Computed values

compound & space group & case & method & result & measured \\
\hline
Na$_4$AuI$_2$Cl & P2/m & - & WC & computed energy band gap 2.38 eV & - \\
Al$_2$GaB$_2$P$_5$ & Cm & uniaxially strained by +1.5% along [010] & vdW-DF3-opt1 & atomic volume 16.7 Å³ per atom & - \\
ZrMoSi$_4$C$_6$ & Pmm2 & - & DFT (r2SCAN) & lowest zone-center optical phonon frequency (negative if imaginary) 73.70 cm⁻¹ & - \\
CuInSn & Ima2 & - & DFT (PBEsol) & bulk modulus B$_0$ 76 GPa & - \\
BaPtAs & P-6m2 & - & DFT (PBEsol) & ΔH$_f$ -0.98 eV per atom & - \\
ScAl$_2$ & P6$_3$/mmc & - & DFT (r2SCAN) & D(E) averaged from about 0.4 eV below to about 0.4 eV above E$_F$ 0.552 states/eV per atom & - \\
1T-TiS$_2$ & - & uniaxially strained by +1% along [11$\bar{2}$0] & HSE12s & computed energy band gap 0.70 eV & TiS2 (P-3m1): band gap = 0.3 eV (give or take 0.1, an indirect gap, at an unstated temperature, by angle-resolved photoemission, on a nearly stoichiometric sample) \\
PtPbSe & Pca2$_1$ & - & rev-vdW-DF2 & D(E) averaged from about 0.4 eV below to about 0.4 eV above E$_F$ 0.240 states/eV per atom & - \\
ZrAuGaSn & P$\bar{1}$ & - & DFT (r2SCAN) & atomic volume 19.3 Å³ per atom & - \\
BaSiF6 & Fm-3m & - & r²SCAN+D3(BJ) & static relative permittivity 4.4 & - \\
RbBrF2 & R-3m & - & DFT (r2SCAN) & ΔH$_f$ -1.92 eV per atom & - \\
Hf$_3$Zr$_3$As$_3$P$_2$N & Cm & - & r²SCAN+SOC & computed energy band gap 0.00 eV & - \\
half-Heusler NaMgP & F$\bar{4}$3m & - & AM05 & atomic volume 21.2 Å³ per atom & - \\
In3Ga2AsSb4 & R3m & - & DFT (r2SCAN) & atomic volume 31.3 Å³ per atom & - \\
GaAl$_3$As$_2$Sb$_2$ & P3m1 & [0001]–[11$\bar{2}$0] shear strain: +3.38% & hybrid DFT (HSE06) & computed minimum direct band gap 0.403 eV; energy relative to the unstrained structure 2.848 meV per atom; shear stress component 1.035 GPa & - \\
CuAu-ordered AlGaN$_2$ & - & - & hybrid DFT (HSE06) & computed minimum direct band gap 4.178 eV & - \\